crystal	symmetry	functional	calculated least direct gap [eV]	expt.
Li6Mg6Ge4Se13	I-43m	DFT-HSE06	3.15	-
SrMgOsO6	P-31c, #163	DFT-HSE06	2.47	-
Th2COF2	P-4m2, #115	DFT-HSE06	2.79	-
Be2SiO4	I-42d, #122	DFT-r2SCAN	6.99	Be2SiO4 (R-3): band gap 8.5 eV (single crystal, 300 K, estimate from VUV reflection and luminescence excitation spectra)